compound	symmetry	case	functional	result	observed
DyPtSi	P6₃/mmc, No. 194	-	PBE	density 10.65 g/cm^3; decomposition energy (negative if stable) 51 meV per atom; density of states at the Fermi level 0.86 per eV per atom	-
BaCeO₃	Pnma, No. 62	-	r2SCAN	heat of formation -3.33 eV atom⁻¹	formation enthalpy -1686.5 kJ/mol (298.15 K, calorimetry)
Y₄Pd₃Sb₈	P4̄2m, No. 111	-	PBE	density 7.34 g/cm^3; decomposition energy (negative if stable) 36 meV per atom; E_coh 4.09 eV atom⁻¹; density of states at the Fermi level 0.44 per eV per atom	-
BaHgSn	P6₃/mmc, No. 194	compare: mixture	PBEsol	volume calculated with the PBEsol functional 32.58 A^3/atom; PBEsol formation energy -0.640 eV atom⁻¹	volume 33.17 Å³/atom (diffraction)
γ-VH₂	Fm3̄m, No. 225	-	PBE	shear modulus G 93 GPa; E-modulus 236 GPa	-
rock-salt CsH	-	-	the RPA on the volume (on PBEsol's orbitals)	V_RPA 31.82 A^3/atom	volume 32.40 Å³/atom (diffraction)
MnCu	P4/nmm, No. 129	-	r²SCAN+rVV10	average volume per atom 12.7 A^3/atom	-
ThIr₂B₂	P6₂22, No. 180	-	r2SCAN	heat of formation -0.77 eV atom⁻¹	-